DFT results

CoPt7 (Fm-3m) by r²SCAN -> highest magnetic moment on any atom 2.37 μB, saturation magnetic polarisation Js 0.44 T, magnitude of the spin polarisation P at the Fermi energy 14 %, energy of the lowest non-ferromagnetic order relative to the ferromagnetic state 38 meV per magnetic atom
PuMnAl2(100) surface (#63), slab: large by r²SCAN -> energy of fluorine adsorption with the regularized-restored SCAN (r²SCAN) functional -2.436 eV
Na3SnF7 (#74) by r²SCAN+rVV10 -> magnetic moment per atom 0.0 Bohr magnetons per atom
GdO(NO3) (#39) by r²SCAN+rVV10 -> compression modulus 51 GPa
Li2CoSi4O10(001) surface (#19) by r²SCAN+U -> anion-site hydrogen adsorption energy ΔE_ads -0.08 eV
InIrO4 (#14), double counting: following, kelvin: 600 by r²SCAN+DMFT at 600 K -> relative DMFT spectral weight of the magnetic ions at the poorer gap edge (taken as 0 for no gap or a gap set by a wide band) 0.00 %
SrAl2O4 (P21), interstitial O by r²SCAN, against HSE06's band edges -> donor ionization energy 5.11 eV, energy of the defect's acceptor level (E_VBM = 0) 2.89 eV, deepest defect level measured from the nearest band edge 2.96 eV
monoclinic AlNbO4 (C2/m), Ti on Al's site by r²SCAN, against HSE06's band edges -> donor ionization energy 1.00 eV, energy of the defect's acceptor level (E_VBM = 0) 4.88 eV, deepest defect level measured from the nearest band edge 1.00 eV
CaMgGeO4 (#62) by evGW0 from r²SCAN -> lowest direct quasiparticle bandgap at the evGW₀ level 7.16 eV
Ba11Sr4LuO16(001) surface (#139) by r²SCAN -> E_surf 0.4 J/m2
Gd2Pd2In(201) surface (#127) by r²SCAN -> E_vac − EF 3.5 eV
ordered ZnSe0.8S0.2 (#160) by r²SCAN+rVV10 -> density 5.13 g cm⁻³, decomposition energy (negative if stable) 8 meV/atom, cohesive energy per atom 3.07 eV atom⁻¹
Sr2BiV3O11 (#2) by r²SCAN+U -> G 30 GPa, Young modulus 79 GPa
KTP-type KSnO(AsO4) by HSE -> calculated lowest direct bandgap 4.31 eV, density 4.16 g cm⁻³, decomposition energy (negative if stable) -17 meV/atom
Ge4SiSe6(110) surface (#9) by r²SCAN+rVV10 -> E_surf 0.3 J/m2
HfSe5 (Cmcm) by r²SCAN+rVV10 -> energy of exfoliation 16.9 meV/Å^2, depth of the highest occupied state below the vacuum level in an isolated layer 5.121 eV, areal magnetization of an isolated monolayer 0 μB per nm², calculated bandgap difference ΔEg (isolated layer minus bulk crystal) 0.00 eV, vacuum level difference across the freestanding monolayer 0.00 eV
Dy6WO12 (#148) by r²SCAN -> formation energy per atom -3.7 eV atom⁻¹; vs experiment: Dy6WO12 (phase not stated): formation enthalpy -6543 kJ/mol (298 K)
CaNb2O6 (#60) by HSE -> atomic volume 13 A^3/atom; vs experiment: volume 12.41 Å³/atom (diffraction)
ordered Ge0.5Si0.5S2 (#82) by an optimally tuned hybrid with spin-orbit coupling -> calculated VBM–CBM gap 4.2 eV
ThCr2Si2-type SrPd2Sb2(116) surface (#139) by r²SCAN+rVV10 -> E_vac − EF 3.9 eV
YTaC2 (#166) by r²SCAN -> formation energy per atom -0.6 eV atom⁻¹
Bi2(SeO3)2(SeO4) (#15), lead atom occupying a bismuth lattice site by the study of a defect (r²SCAN, against HSE06's band edges, with one trapped carrier's self-interaction removed) -> dopant formation energy at mid-gap -0.18 eV
lonsdaleite Si by r²SCAN+rVV10 -> atomic volume 20 A^3/atom; vs experiment: Si (Fd-3m): volume 20.02 Å³/atom (diffraction)
Sc15In32SbO72 (P3) by HSE -> calculated VBM–CBM gap 1.8 eV